Calculated properties

VCrB4 in Pmma / r2SCAN / density: 5.184 g/cm^3 / mean nearest-neighbour (NN) spacing: 1.904 angstrom / a-axis lattice constant: 2.986 angstrom / b-axis length: 3.039 angstrom / c-axis length: 10.32 angstrom / Cr-site bond length averaged over the 12 nearest neighbours: 2.295 angstrom
B2 RuGa in Pm-3m, +1.5% biaxial strain in the (001) plane / r2SCAN / density: 10.35 g/cm^3 / mean nearest-neighbour (NN) spacing: 2.611 angstrom / shortest Ga nearest-neighbour distance: 2.611 angstrom / largest Ga–ligand distance in the first coordination shell: 2.611 angstrom / relative change in the (001) interplanar spacing: -1.507 %
cubic GeSe in F-43m, at 2 GPa / r²SCAN+rVV10 / density: 4.311 g/cm^3 / mean nearest-neighbour (NN) spacing: 2.667 angstrom / smallest separation between any germanium atom and another atom: 2.667 angstrom [expt.: GeSe (orthorhombic, Pnma) at ambient pressure: density = 5.52 g/cm³]
trigonal Al2TiBi3O9 in P-3m1 / r2SCAN / density: 8.608 g/cm^3 / mean nearest-neighbour (NN) spacing: 2.034 angstrom / a-axis lattice constant: 5.402 angstrom / c-axis length: 6.663 angstrom / Bi-site bond length averaged over the 12 nearest neighbours: 2.709 angstrom
monoclinic Ca2SiO4 in P21/m / HSE06 / density: 3.097 g/cm^3 / mean nearest-neighbour (NN) spacing: 1.826 angstrom / a-axis lattice constant: 5.382 angstrom / b-axis length: 5.635 angstrom / c-axis length: 6.423 angstrom / angle between the a and c axes of the conventional cell: 108.5 degrees [expt.: Ca2SiO4 (phase not stated): density = 3.27 g/cm³ (monoclinic)]
monoclinic ReTa2Te3S3 in Cm / r²SCAN+D3(BJ) / density: 8.286 g/cm^3 / mean nearest-neighbour (NN) spacing: 2.525 angstrom / a-axis lattice constant: 14.10 angstrom / b-axis length: 3.450 angstrom / c-axis length: 9.565 angstrom / angle between the a and c axes of the conventional cell: 117.8 degrees
tetragonal BiTi2LaO6 in I4mm / r2SCAN / density: 5.691 g/cm^3 / mean nearest-neighbour (NN) spacing: 1.970 angstrom / a-axis lattice constant: 3.843 angstrom / c-axis length: 21.32 angstrom / La-site bond length averaged over the 5 nearest neighbours: 2.424 angstrom
monoclinic SiBiTe3 in P21/m / r²SCAN+rVV10 / density: 6.602 g/cm^3 / mean nearest-neighbour (NN) spacing: 2.784 angstrom / a-axis lattice constant: 7.297 angstrom / b-axis length: 3.993 angstrom / c-axis length: 10.93 angstrom / angle between the a and c axes of the conventional cell: 101.7 degrees
LaScP2 in R-3m / r2SCAN / density: 4.410 g/cm^3 / mean nearest-neighbour (NN) spacing: 2.800 angstrom / a-axis lattice constant: 4.038 angstrom / c-axis length: 19.67 angstrom / Sc-site bond length averaged over the 6 nearest neighbours: 2.745 angstrom
monoclinic Co7Ti3 in C2/m / PBEsol / density: 8.197 g/cm^3 / mean nearest-neighbour (NN) spacing: 2.429 angstrom / a-axis lattice constant: 12.98 angstrom / b-axis length: 3.574 angstrom / c-axis length: 4.992 angstrom / angle between the a and c axes of the conventional cell: 103.3 degrees
MnHgSSe in P3m1 / PBEsol (remark: not the ground state) / density: 6.099 g/cm^3 / mean nearest-neighbour (NN) spacing: 2.445 angstrom / a-axis lattice constant: 4.146 angstrom / c-axis length: 6.705 angstrom / Mn-site bond length averaged over the 4 nearest neighbours: 2.480 angstrom
VAg8 in I4/mmm, spins alternating (101) planes / PBEsol / density: 10.19 g/cm^3 / mean nearest-neighbour (NN) spacing: 2.838 angstrom
tetragonal MgPd2Y3 in P4/mmm / r2SCAN / density: 5.966 g/cm^3 / mean nearest-neighbour (NN) spacing: 3.067 angstrom / a-axis lattice constant: 3.592 angstrom / c-axis length: 10.87 angstrom / Mg-site bond length averaged over the 14 nearest neighbours: 3.435 angstrom
tetragonal Nb2TiGe2 in P4/mbm / r2SCAN / density: 7.671 g/cm^3 / mean nearest-neighbour (NN) spacing: 2.591 angstrom / a-axis lattice constant: 6.782 angstrom / c-axis length: 3.567 angstrom / Ge-site bond length averaged over the 9 nearest neighbours: 2.663 angstrom
triclinic ordered Mg0.5Cd0.25Zn0.25S in P1 / HSE06 / density: 3.258 g/cm^3 / mean nearest-neighbour (NN) spacing: 2.410 angstrom / a-axis lattice constant: 6.930 angstrom / b-axis length: 6.934 angstrom / c-axis length: 13.23 angstrom
trigonal AlMoNbC in P-3m1 / r2SCAN / density: 6.825 g/cm^3 / mean nearest-neighbour (NN) spacing: 2.302 angstrom / a-axis lattice constant: 3.063 angstrom / c-axis length: 13.65 angstrom / Al-site bond length averaged over the 12 nearest neighbours: 2.939 angstrom
BaCaHf2O6 in P4/mmm / r2SCAN / density: 7.504 g/cm^3 / mean nearest-neighbour (NN) spacing: 2.226 angstrom / a-axis lattice constant: 5.824 angstrom / c-axis length: 4.112 angstrom / Hf-site bond length averaged over the 6 nearest neighbours: 2.058 angstrom
1T-NbS2 / r²SCAN+D3(BJ) / density: 4.533 g/cm^3 / mean nearest-neighbour (NN) spacing: 2.471 angstrom / a-axis lattice constant: 3.366 angstrom / c-axis length: 5.864 angstrom / smallest separation between any niobium atom and another atom: 2.471 angstrom [expt.: NbS2 (P-3m1): a = 3.42, c = 5.938 Å (film, 293 K, synchrotron powder XRD); NbS2 (phase not stated): density = 4.4 g/cm³]
MoMnAs in P4/nmm / r2SCAN / density: 8.027 g/cm^3 / mean nearest-neighbour (NN) spacing: 2.468 angstrom
TaO2 in R-3m / rVV10 / density: 9.302 g/cm^3 / mean nearest-neighbour (NN) spacing: 2.096 angstrom / a-axis lattice constant: 3.088 angstrom / c-axis length: 27.62 angstrom / O-site bond length averaged over the 3 nearest neighbours: 2.096 angstrom [expt.: TaO2 (tetragonal, P42/mnm): density = 10 g/cm³ (298 K)]
cubic NbRb2I6 in Fm-3m / r2SCAN / density: 4.478 g/cm^3 / mean nearest-neighbour (NN) spacing: 3.083 angstrom / a-axis lattice constant: 11.50 angstrom / first-shell ⟨d⟩ at the I site: 2.803 angstrom
monoclinic WCuS4 in P2/c / r2SCAN / density: 5.646 g/cm^3 / mean nearest-neighbour (NN) spacing: 2.294 angstrom / a-axis lattice constant: 5.331 angstrom / b-axis length: 7.040 angstrom / c-axis length: 5.889 angstrom / angle between the a and c axes of the conventional cell: 91.29 degrees
rhombohedral Ga3Ru4Mg in R-3m / r2SCAN / density: 9.581 g/cm^3 / mean nearest-neighbour (NN) spacing: 2.568 angstrom / a-axis lattice constant: 4.275 angstrom / c-axis length: 20.95 angstrom / first-shell ⟨d⟩ at the Ru site: 2.717 angstrom
cubic Mg2GeS4 in Fd-3m / r2SCAN / density: 3.040 g/cm^3 / mean nearest-neighbour (NN) spacing: 2.340 angstrom / a-axis lattice constant: 10.29 angstrom / first-shell ⟨d⟩ at the S site: 2.253 angstrom
monoclinic ZrAg2Cs2Se4 in C2 / r2SCAN / density: 5.026 g/cm^3 / mean nearest-neighbour (NN) spacing: 2.777 angstrom / a-axis lattice constant: 12.35 angstrom / b-axis length: 12.80 angstrom / c-axis length: 8.021 angstrom / angle between the a and c axes of the conventional cell: 112.1 degrees
trigonal Pt2HfSSe5 in P3m1 / r²SCAN+rVV10 / density: 8.236 g/cm^3 / mean nearest-neighbour (NN) spacing: 2.541 angstrom / a-axis lattice constant: 3.698 angstrom / c-axis length: 16.95 angstrom / Hf-site bond length averaged over the 6 nearest neighbours: 2.656 angstrom
orthorhombic PbCsI3 in Cmcm / r2SCAN / density: 5.092 g/cm^3 / mean nearest-neighbour (NN) spacing: 3.375 angstrom / a-axis lattice constant: 4.783 angstrom / b-axis length: 15.84 angstrom / c-axis length: 12.41 angstrom / smallest separation between any lead atom and another atom: 3.225 angstrom
trigonal Mg7PbS6Se2 in P3m1 / HSE06 / density: 3.038 g/cm^3 / mean nearest-neighbour (NN) spacing: 2.494 angstrom / a-axis lattice constant: 4.092 angstrom / c-axis length: 27.42 angstrom / Pb-site bond length averaged over the 4 nearest neighbours: 2.827 angstrom
Ti5MoRh4 in P4/mmm / r2SCAN / density: 8.310 g/cm^3 / mean nearest-neighbour (NN) spacing: 2.659 angstrom / a-axis lattice constant: 3.131 angstrom / c-axis length: 15.22 angstrom / Rh-site bond length averaged over the 8 nearest neighbours: 2.691 angstrom
Bi12HfO20 in I23, +1.2% biaxial strain in the (001) plane / r2SCAN / density: 9.075 g/cm^3 / mean nearest-neighbour (NN) spacing: 2.080 angstrom / shortest Bi nearest-neighbour distance: 2.073 angstrom / largest Bi–ligand distance in the first coordination shell: 2.252 angstrom / relative change in the (001) interplanar spacing: -0.474 %
Cu3AgCd2Si2S8 in C2 / HSE06 / density: 4.313 g/cm^3 / mean nearest-neighbour (NN) spacing: 2.249 angstrom / a-axis lattice constant: 7.793 angstrom / b-axis length: 10.59 angstrom / c-axis length: 7.801 angstrom / angle between the a and c axes of the conventional cell: 90.01 degrees
K2CaH4 in I4/mmm / HSE06 / density: 1.472 g/cm^3 / mean nearest-neighbour (NN) spacing: 2.365 angstrom / a-axis lattice constant: 4.415 angstrom / c-axis length: 14.16 angstrom / H-site bond length averaged over the 2 nearest neighbours: 2.345 angstrom